Q: What does B3LYP give for Sc2BiSbO6 in R3?
A: The calculated band gap is 4.7 eV.

Task: estimate the r2SCAN meta-GGA result for Co₅Y₂P₂ in P4/mmm ((001) plane strained biaxially by -3%).
Answer: calculated band gap 0.0 eV

Q: What does SCAN0 give for Hg2Cd4S3Se3 in P3m1 (at 3 GPa)?
A: The calculated band gap is 1.8 eV.

Task: estimate the DFT-LDA result for Fe2Pd3Ni3 in Pmmm.
Answer: calculated band gap 0.0 eV

Q: What does TPSS give for MoV₂CrN₄ in P3m1 (ordered, space group P3m1, 9% unlike pairs)?
A: The calculated band gap is 0.0 eV.

Q: What does HSE06 hybrid DFT give for Hg₂Cd₃SSe₄ in R3m (uniaxial strain ∥ [0001]: +2%)?
A: The calculated band gap is 0.5 eV.

Q: What does PBE0 give for orpiment (As₂S₃)?
A: The calculated band gap is 3.4 eV.
Experimentally, it has a band gap of 2.7 eV (monoclinic alpha (orpiment), optical absorption).

Task: estimate the HSE06 hybrid DFT result for Al₆MnCa in P4/mmm.
Answer: calculated band gap 0.0 eV

Task: estimate the HSE06 hybrid DFT result for SrSnO3 in Imma (+2.4% uniaxial strain along [010]).
Answer: calculated band gap 3.3 eV
When unstrained SrSnO3 (Pnma) is measured, the band gap is 4.1 eV.

Q: What does DFT-LDA give for hexagonal ZrO in P-62m (+0.5% biaxial strain in the (0001) plane)?
A: The calculated band gap is 0.0 eV.

Q: What does r2SCAN meta-GGA give for Cu2ZnGeSe4 in Pmn21 (+0.8% biaxial strain in the (100) plane)?
A: The calculated band gap is 0.2 eV.
As measured, unstrained Cu2ZnGeSe4 (phase not stated) has a band gap of 1.6 eV (direct).

Q: What does HSE06+D3(BJ) give for C₁₂H₁₆CdN₂S₈ in C2/m ((010) plane strained biaxially by -1.6%)?
A: The calculated band gap is 2.4 eV.

Q: What does r2SCAN+rVV10 give for AlW₂C in P6₃/mmc?
A: The calculated band gap is 0.0 eV.

Task: estimate the HSE06+D3(BJ) result for Pt₂HfS₆ in P3̄1m.
Answer: calculated band gap 2.0 eV

Task: estimate the HSE06 hybrid DFT result for RuYPO in P4/nmm ((001) plane strained biaxially by +0.5%).
Answer: calculated band gap 0.0 eV

Q: What does TM give for AlInTe₂ in Pnma?
A: The calculated band gap is 0.0 eV.

Task: estimate the revPBE0 result for HfAc₂N₂O₂ in I4/mmm.
Answer: calculated band gap 2.8 eV

Task: estimate the HSE06 hybrid DFT result for CdPb₃Se₂Te₂ in R3̄m ((112̄0) plane strained biaxially by -0.75%).
Answer: calculated band gap 1.0 eV

Q: What does DFT (PBEsol) give for Hg₂SnF₆ in P6̄2m?
A: The calculated band gap is 0.0 eV.

Task: estimate the HSE06 hybrid DFT result for NbS in P6̄m2 (+2.25% equibiaxial strain in (0001), other strain components zero).
Answer: calculated band gap 0.0 eV

Task: estimate the DD-r2SCANH result for CS₂ in Pnma.
Answer: calculated band gap 5.8 eV

Q: What does r2SCAN meta-GGA give for InGeP in P3m1 (lattice fixed to that of AlGeP)?
A: The calculated band gap is 0.9 eV.

Task: estimate the PBEsol+SOC result for MgKF₃ in Pm3̄m (lattice fixed to that of KCdF₃).
Answer: calculated band gap 5.3 eV

Task: estimate the v2-sregTM result for OsGaO4 in P21/c.
Answer: calculated band gap 0.0 eV

Q: What does GW (G0W0 from r2SCAN) give for Zn₂Pb₃S₂Te₃ in Cm?
A: The calculated band gap is 1.1 eV.

Q: What does HSE06 hybrid DFT give for CoFeY₂Ge₄ in C2 (+2.25% equibiaxial strain in (001), other strain components zero)?
A: The calculated band gap is 0.0 eV.

Q: What does r2SCAN+rVV10 give for MnCuO₂ in P1̄?
A: The calculated band gap is 0.9 eV.

Q: What does DD-PBE0 give for BaSr2AlO4F in I4/mcm (-1.6% biaxial strain in the (110) plane)?
A: The calculated band gap is 7.4 eV.

Q: What does r2SCAN meta-GGA give for CuMgSe₂ in P6̄m2?
A: The calculated band gap is 0.0 eV.

Q: What does r2SCAN meta-GGA give for PbHgS in P3m1?
A: The calculated band gap is 0.4 eV.

Q: What does AM05 give for AgKO₂ in Pmmm ((001) plane strained biaxially by -2%)?
A: The calculated band gap is 0.5 eV.

Task: estimate the r2SCAN meta-GGA result for Sb₂SeO₆ in Ccce.
Answer: calculated band gap 1.8 eV